vdW-DF3-opt2 predicts that η-AuSn4 (space group Ccce) has a volume of 25.7 Å³ per atom. When AuSn4 (Aea2) is measured, the volume is 24.84 Å³/atom (diffraction).
PBEsol gives the Ca-Mg-Hg-Al compound CaMgHg2Al2 (space group C2/m) a volume of 21.3 Å³ per atom.
MACE-MPA-0 (machine-learned potential) predicts that strontium copper germanide (SrCu3Ge2) (space group C2/m) has a volume of 18.2 Å³ per atom.
PBEsol predicts that HgSn3SbP (space group P21/m) has a volume of 26.3 Å³ per atom.